* Magnéli phase V9O17: LAK spin polarisation near the Fermi level 99.90 %
* CoNiCl6 (R-3m): r²SCAN+rVV10 spin polarisation near the Fermi level 64.12 %, largest spin moment on one atom 1.076 μB
* Hf3FeIr2 (P4/mmm), -1.2% (001) biaxial strain: r2SCAN spin polarisation near the Fermi level 45.59 %, largest spin moment on one atom 1.641 μB, energy relative to the unstrained cell 4.897 meV/atom, mean in-plane stress, positive in tension -3.942 GPa
* Fe4Ni (I4/m): r2SCAN spin polarisation near the Fermi level -59.19 %, largest spin moment on one atom 2.797 μB
* NbCu7 (Fm-3m): PBEsol spin polarisation near the Fermi level 26.04 %
* MnCo3Ga2 (P-3m1), -1.2% uniaxial strain parallel to [1-100]: r2SCAN (remark: doubtful) spin polarisation near the Fermi level 18.42 %
* Rb3OsO4 (I4/mmm): r2SCAN spin polarisation near the Fermi level 100 %, largest spin moment on one atom 0.669 μB
* DyAgCu4 (F-43m), under biaxial strain of +2% in the (111) plane, other dimensions fixed: r2SCAN spin polarisation near the Fermi level -58.00 %, largest spin moment on one atom 4.642 μB
* Cs2VCl5Br (I4mm): PBEsol spin polarisation near the Fermi level 100 %, largest spin moment on one atom 0.995 μB
* Sc2FeTl4Sn2 (I4/mmm): AM05 (remark: doubtful) spin polarisation near the Fermi level -37.12 %
* RuNi2Pt2Pd (P4/mmm): r2SCAN (remark: doubtful: the cells may be in different spin or electronic states, so their differences needn't come from the stated change) spin polarisation near the Fermi level -44.31 %
* CoAg2Cu3 (P3m1): r2SCAN (remark: doubtful) spin polarisation near the Fermi level -33.20 %
* MgLaFe2Sb2 (P-3m1): PBEsol (remark: doubtful) spin polarisation near the Fermi level -40.79 %
* FeRu5Si4 (P4/mmm): LDA (remark: not the ground state) spin polarisation near the Fermi level -1.58 %, largest spin moment on one atom 2.771 μB
* Ba2RhZnSe6 (Fm-3m): r2SCAN spin polarisation near the Fermi level -47.46 %, largest spin moment on one atom 0.475 μB
* CuAl2-type FeGe2, +1% uniaxial strain parallel to [100]: r2SCAN spin polarisation near the Fermi level -7.87 %, largest spin moment on one atom 2.020 μB, energy relative to the unstrained cell 0.980 meV/atom, uniaxial stress, positive in tension 2.287 GPa; vs lab value: unstrained FeGe2 (tetragonal Al2Cu type, I4/mcm): ordered moment = 1.2 μB (for Fe)
* KRuO3 (P21/m): PBEsol (remark: doubtful: two programs disagree under PBEsol) spin polarisation near the Fermi level 21.70 %
* D019 Fe3Ga (P63/mmc), -1% (0001) biaxial strain: r2SCAN spin polarisation near the Fermi level -36.34 %, largest spin moment on one atom 2.496 μB; vs lab value: unstrained Fe3Ga (Fm-3m): ordered moment = 1.5 μB (for Fe, 298 K, site A)
* Y3CoZn2 (P4/mmm): LDA spin polarisation near the Fermi level -12.02 %, largest spin moment on one atom 0.602 μB
* EuPtAl2 (R3m): HSE12s spin polarisation near the Fermi level 34.25 %, largest spin moment on one atom 7.080 μB, energy relative to the Cmcm structure 65.77 meV/atom
* Mn4AuC2As (P-6m2): HISS spin polarisation near the Fermi level 26.40 %, largest spin moment on one atom 3.978 μB
* Hf2Fe7 (C2/m): PBEsol spin polarisation near the Fermi level -21.07 %, largest spin moment on one atom 2.176 μB
* TiMoReSe6 (P3m1): LAK (remark: doubtful) spin polarisation near the Fermi level 64.74 %
* Dy2Pt5Si2 (P4/mmm): PBEsol spin polarisation near the Fermi level -79.68 %, largest spin moment on one atom 4.823 μB
* BaFe2SnO6 (P4/mmm): rSCAN spin polarisation near the Fermi level 35.33 %, largest spin moment on one atom 3.408 μB
* PtCuF6 (R-3), at 4 GPa: r2SCAN spin polarisation near the Fermi level -100 %, largest spin moment on one atom 0.771 μB
* NiAg (Pmma), antiferromagnetic order between adjacent (010) planes: PBEsol spin polarisation near the Fermi level -35.86 %, energy relative to the ferromagnetic start 0.94 meV per Ni atom
* IrCo5Pt2 (Amm2): PBEsol spin polarisation near the Fermi level -28.40 %, largest spin moment on one atom 1.939 μB
* VNb2WSe8 (Pmm2): OFR2 (remark: doubtful) spin polarisation near the Fermi level -14.44 %
* Ce2O2S (P-3m1), +3% (0001) biaxial strain: PBEsol (remark: doubtful: the average over energy may be far from the value at the Fermi level itself, and can even change the other way) spin polarisation near the Fermi level 89.75 %
* CoNi3 (P-6m2), +1.5% biaxial strain in the (0001) plane, other dimensions held: HSE06 spin polarisation near the Fermi level -54.09 %, largest spin moment on one atom 2.161 μB; vs lab value: unstrained CoNi3 (alloy, Fm-3m): ordered moment = 1.9 μB (for Co, neutron diffuse scattering)
* WTi3O8 (Immm), +2.4% biaxial strain in the (001) plane: PBEsol spin polarisation near the Fermi level 19.76 %, largest spin moment on one atom 0.444 μB